Simulation summary

crystal  symmetry  case  method  mean atomic volume [Å³/atom]  experimental value
Mg2O4Si  Cmc2_1  at a pressure of 5 GPa  rigid-ion Morse (force field)  8.9  Mg2O4Si (Pnma) at ambient pressure: volume 10.37 Å³/atom (diffraction)